Calculated properties

r2SCAN+U run on FeIn4SbO10 in Pm finished: net moment = 0.00 μB/atom
the learned potential PET-MAD, at its own relaxed structure and not DFT's run on Mg2O4Zr in #55 finished: volume in a learned potential, at its own relaxed structure = 11.45 Å³ per atom, formation energy in a learned potential, at its own relaxed structures = -3.190 eV per atom, energy above rivals in a learned potential, at its own relaxed structures = 126 meV per atom
HSE06+D3 run on In2TeS5 in P-1 finished: volume = 23.3 Å³/atom
PBEsol+DMFT at 600 K with a fixed double counting, paramagnetic run on CrNi8Si2 in #71, double counting: fixed, bands: pbesol, kelvin: 600 finished: paramagnet's gap by DMFT = 0.0 eV, paramagnet's largest lasting local moment along one axis by DMFT = 2.03 μB, largest instantaneous local moment along one axis by DMFT = 2.78 μB
r2SCAN meta-GGA run on Mg3Rh2H12 in R3 finished: energy to give off H2 = 0.34 eV per molecule, mass that the first step gives off as H2 = 1.73 %
r2SCAN meta-GGA run on Co4Cu11Ni2 in #166 finished: shear modulus = 67 GPa, Young's modulus = 179 GPa
r2SCAN+rVV10 run on As4K4Mn2Ti in #121 finished: computed least direct gap = 0.73 eV
r2SCAN+U run on ferrous oxide in #15 finished: largest atomic moment = 3.39 μB, magnetisation = 0.00 T, lead of parallel spins over the best other order = -54 meV per magnetic atom; vs experiment: FeO (Fm-3m): ordered moment 4.03 μB (for Fe, for the composition Fe₀.₉₉O, at 8 K, by neutron diffraction, on a powder)
HSE06 hybrid DFT run on Ruddlesden–Popper F2Fe2O5Sr3 finished: computed least direct gap = 3.70 eV, density = 5.06 g/cm³, energy above competing phases = 28 meV/atom
r2SCAN+U run on BCoO6W in #19 finished: energy of formation = -1.97 eV/atom
r2SCAN meta-GGA run on Al2MoO6 in #162 finished: energy of formation = -2.69 eV/atom
r2SCAN meta-GGA run on MgSi5 in #157 finished: computed band gap = 0.11 eV